{"formula": "SeSn3Te2", "sg": "I4/mmm, No. 139", "case": "at 3 GPa", "xc": "MACE-MPA-0 (machine-learned potential)", "volume [Å³ per atom]": 29.1}
{"formula": "PtAuAg10", "sg": "Cm", "case": "-0.8% uniaxial strain along [010]", "xc": "r2SCAN", "volume [Å³ per atom]": 17.1}
{"formula": "Cd4Se3Sn2Te3", "sg": "Cm, No. 8", "xc": "HSE06", "calculated smallest direct gap [eV]": 1.418, "hole mass (harmonic mean over directions) [m_e]": 0.540}
{"formula": "Co4MgTi3", "sg": "R-3m, No. 166", "xc": "SevenNet-0 (machine-learned potential)", "elastic constant C44 [GPa]": 34.53, "Poisson's ratio (Hill average)": 0.354, "longitudinal speed of sound in a polycrystal [km/s]": 5.250, "transverse speed of sound in a polycrystal [km/s]": 2.495, "elastic Debye temperature [K]": 351.9}
{"formula": "rutile O2Sn", "case": "+3% biaxial strain in the (100) plane", "xc": "WC", "volume [Å³ per atom]": 12.8, "observed": "unstrained O2Sn (P42/mnm): volume = 11.92 Å³/atom (diffraction)"}
{"formula": "Ba2PdSe", "sg": "R-3m, No. 166", "xc": "HSE06", "elastic constant C33 [GPa]": 57.17, "elastic constant C44 [GPa]": 21.40, "Poisson's ratio (Hill average)": 0.287, "longitudinal speed of sound in a polycrystal [km/s]": 3.331, "transverse speed of sound in a polycrystal [km/s]": 1.819, "elastic Debye temperature [K]": 183.1}
{"formula": "D1a Cu4Ti", "xc": "PET-OMat-S (machine-learned potential)", "bulk modulus [GPa]": 137}
{"formula": "Ge2PtSeTe2", "sg": "Imm2, No. 44", "xc": "PET-OMat-S (machine-learned potential)", "bulk modulus [GPa]": 40}